Formula  Space group  Case  Functional  Remark  Result  experiment
V2SiMoC4  P3m1, trigonal  -1.5% (0001) biaxial strain, out-of-plane dimension fixed  GGA-PBEsol  -  lowest optical phonon at the zone centre (negative if imaginary) 67.38 cm⁻¹  -
InGaPSb  Pmm2, orthorhombic  +1% isotropic strain within the (100) plane  r²SCAN  -  longest distance from Ga to its first shell of neighbours 2.645 Å; strain normal to the (100) plane -0.595 %  -
HfNbCN  Pmma, orthorhombic  -  PET-MAD-S 1.6 (machine-learned potential)  without LO-TO splitting  highest zone-center phonon frequency 733 cm-1  -
TiTa  P21/m  -  HSE  -  density of states within about 0.2 eV of the Fermi level 0.913 states/eV per atom; mean Fermi velocity 3.361 10⁵ m/s  -
CoSn4  Ccce, orthorhombic  -  GGA-PBEsol  -  volume 21.6 Å³/atom  -
TiVC2  R3m  -  HSE  -  density of states within about 0.2 eV of the Fermi level 0.439 states/eV per atom; mean Fermi velocity 3.344 10⁵ m/s  -
Ag2LuGaSe2Te2  C2  -  GGA-PBEsol  -  formation energy -0.53 eV/atom  -
HfAl2Si  I-4m2  -  r²SCAN  doubtful  Drude plasma energy (along c) 2.941 eV  -
Pd2CuZn6  P-62m, hexagonal  -  GGA-PBEsol  -  volume 13.6 Å³/atom  -
tetragonal scheelite BiVO4  I41/a  -  SevenNet-0 (machine-learned potential)  -  volume 13.2 Å³/atom  BiVO4 (Pbcn): volume = 13.51 Å³/atom (diffraction)
Si5Ge3  P-43m, cubic  -  OFR2  doubtful: it includes the strain energy of another functional's geometry  formation energy 0.01 eV/atom  -
YGaN2  P-4m2  -  r²SCAN  -  lattice constant a 3.474 Å; lattice constant c 4.857 Å; density 5.288 g/cm³; mean distance to the nearest neighbour 2.073 Å  -
Cd2Hg2ZnSe5  R3m  -  Stillinger-Weber (force field)  without LO-TO splitting  highest zone-center phonon frequency 309 cm-1  -
Ti2Ni  I4/mmm, tetragonal  -  EAM (force field)  without LO-TO splitting  highest zone-center phonon frequency 272 cm-1  -
CoAg3Zn4  P4/mmm, tetragonal  -  GGA-PBEsol  -  phonon-limited resistivity at 300 K 6.6 μΩ cm  -
SrBi2HfO6  R3, rhombohedral  under 9 GPa  HSE  -  calculated smallest direct gap 4.208 eV  -